1. Ba2MgB6O12 (#148): DFT-r2SCAN mean atomic volume 11 A^3/atom [experiment: volume = 11.57 Å³/atom (293 K, diffraction)]
2. KHg3 (Pm-3m): DFT-r2SCAN mean atomic volume 30 A^3/atom
3. Ta5B3N (#63): DFT-r2SCAN mean atomic volume 12 A^3/atom
4. Th2AsON (#65): DFT-HSE06 mean atomic volume 20 A^3/atom
5. Co2PdF6 (#136): r2SCAN+U mean atomic volume 12 A^3/atom
6. ordered ZrBr2.5Cl0.5 (#38): r2SCAN+rVV10 mean atomic volume 30 A^3/atom
7. NiFe2VO6 (R32): DFT-r2SCAN mean atomic volume 10 A^3/atom
8. PBrCl8 (#8): r2SCAN+rVV10 mean atomic volume 27 A^3/atom
9. Rb2CoO3 (Cmme): DFT-HSE06 mean atomic volume 20 A^3/atom
10. SrTh2PN5 (#140): DFT-r2SCAN mean atomic volume 14 A^3/atom
11. Ti3Se4 (P63/m): DFT-r2SCAN mean atomic volume 22 A^3/atom
12. DyLuS3 (#155): r2SCAN+rVV10 mean atomic volume 24 A^3/atom
13. IrPS (#31): DFT-r2SCAN mean atomic volume 16 A^3/atom
14. Pt5ZnP (#123): DFT-r2SCAN mean atomic volume 15 A^3/atom
15. TmYb2NbO6 (#14): DFT-PBE mean atomic volume 13 A^3/atom
16. CsLi2W3O9 (#191): DFT-r2SCAN mean atomic volume 13 A^3/atom
17. MgAl2H8 (magnesium alanate) (#164): r2SCAN+rVV10 mean atomic volume 12 A^3/atom
18. K2S3O10 (#5): DFT-r2SCAN mean atomic volume 16 A^3/atom
19. Tl3SbTeSe2 (#19): r2SCAN+rVV10 mean atomic volume 32 A^3/atom
20. La4PI5 (#15): r2SCAN+rVV10 mean atomic volume 37 A^3/atom
21. Sr2CoB2O7 (#113): DFT-r2SCAN mean atomic volume 12 A^3/atom
22. ScNbAl2 (#139): DFT-PBE mean atomic volume 18 A^3/atom
23. FeZrF6 (#225): DFT-r2SCAN mean atomic volume 17 A^3/atom
24. ScHf4N5 (#87): DFT-r2SCAN mean atomic volume 12 A^3/atom
25. orthorhombic cesium lead chloride (#62): r2SCAN+rVV10 mean atomic volume 35 A^3/atom [experiment: CsPbCl3 (Pm-3m): volume = 35.22 Å³/atom (diffraction)]
26. SrPdTeO6 (#149): r2SCAN+rVV10 mean atomic volume 14 A^3/atom
27. TiFe3Co4 (#123): DFT-r2SCAN mean atomic volume 12 A^3/atom
28. AgAuF8 (#12): DFT-PBE mean atomic volume 17 A^3/atom
29. TlI (Fm-3m): DFT-r2SCAN mean atomic volume 44 A^3/atom [experiment: TlI (Pm-3m): volume = 36.99 Å³/atom (diffraction)]
30. Sr2SbBr (#166): r2SCAN+rVV10 mean atomic volume 36 A^3/atom
31. La8Ru3I2Cl2 (#12): r2SCAN+rVV10 mean atomic volume 31 A^3/atom
32. SCl4 (P2/c): r2SCAN+D4 mean atomic volume 27 A^3/atom